Simulation summary

Formula, Symmetry, Case, experiment, Theory, Remark, Result
SnBr2, Pnma, +1.5% uniaxial strain along [001], -, LDA, doubtful, mh* (harmonic average over directions) 0.808 m0
Li3TaNb2Co3Al3, Imm2, Imm2 order with 33% unlike pairs, -, r²SCAN, doubtful, maximum spin magnetic moment on a single atom 0.134 μ_B
AgCuAu2Sn2 intermetallic, "Immm, #71", -, -, AM05, -, density of states within about 0.2 eV of the Fermi energy 0.335 states/eV per atom
zirconium ruthenium iron silicide (ZrRuFeSi), "F-43m, #216", -, -, optPBE-vdW, -, Poisson's ratio νH in the Hill approximation 0.305; polycrystalline longitudinal sound velocity 6.341 km/s; shear sound speed (polycrystalline) 3.360 km/s; ΘD (elastic) 461.1 K
Heusler Ni2MnSn, Fm-3m, -, saturation moment per atom = 1.002 μB (low-temperature magnetization), PBEsol, -, net spin moment 1.00 μB/atom
Mg2ZnCdO4, P1, Cm order, -, LDA (VWN), doubtful: it includes the strain energy of another functional's geometry, energy relative to the ordered C2/m structure 0.030 meV/atom
rubidium silver bromide (Rb2AgBr7), "I4/mmm, #139", -, -, LAK, -, average electron effective mass 0.23 m0
C4H8N2S4, "C2/m, #12", -, -, r²SCAN+D3(BJ), -, mh* (harmonic average over directions) 1.005 m0
TaMn2In intermetallic, "P4/mmm, #123", ferromagnetic, -, PBEsol, -, V/N 14.8 Å³ per atom
Mn5Au intermetallic, "P-62m, #189", -, -, SevenNet-l3i5 (machine-learned potential), -, frequency of the lowest Γ-point optical mode (negative values denote imaginary frequencies) 58.75 cm^-1
TaNiGa intermetallic, "P-62m, #189", "under biaxial strain of +2% in the (0001) plane, other dimensions fixed", -, TM, -, density of states within about 0.2 eV of the Fermi energy 0.504 states/eV per atom
zirconium nitride (Zr5N4), "R-3m, #166", P = 15 GPa, -, PET-OMat-S (machine-learned potential), -, V/N 12.6 Å³ per atom
ordered Cd0.5Zn0.5S, "P-4m2, #115", under biaxial strain of +1.6% in the (110) plane, -, PET-OMat-S (machine-learned potential), -, V/N 23.3 Å³ per atom
Fe3CoMn2 intermetallic, "C2/m, #12", -, -, PBEsol, doubtful, net spin moment 0.17 μB/atom
Al2Se3S2, Cm, on the lattice of Ga2Se3S2, -, RS-DDH, -, calculated Eg^dir 3.050 eV
CaWO4, I41/a, -, "volume = 13.04 Å³/atom (298 K, diffraction)", r²SCAN, -, V/N 13.1 Å³ per atom
LiScO2, R-3m, -, -, SevenNet-l3i5 (machine-learned potential), -, V/N 12.7 Å³ per atom
Mn2CoIn intermetallic, "F-43m, #216", -, "saturation moment per atom = 0.475 μB (polycrystal, 5 K, SQUID)", PBEsol, doubtful, net spin moment 0.49 μB/atom
nickel silicide (Ni5Si3), "Cmmm, #65", -, -, r²SCAN, -, V/N 10.7 Å³ per atom
La5Zn3 intermetallic, "P6_3/mcm, #193", -, -, LDA, -, density of states within about 0.4 eV of the Fermi energy 1.391 states/eV per atom
InBi, P4/nmm, +2.4% biaxial strain in the (110) plane, -, r²SCAN, doubtful, elastic strain energy 4.576 meV/atom
C6H14AuN4O12, P-1, -, -, r²SCAN+D3(BJ), -, V/N 9.1 Å³ per atom
Mg6TiSe8, Fm-3m, -, -, PBEsol, -, heat of formation -1.20 eV atom⁻¹
4H-zinc monosulfide, -, -1% [0001] uniaxial strain, unstrained ZnS (F-43m): highest zone-centre phonon = 276.9 cm⁻¹ (inelastic neutron scattering at room temperature), PBEsol, without LO-TO splitting, highest phonon wavenumber at q = 0 (without LO–TO splitting) 341 cm^-1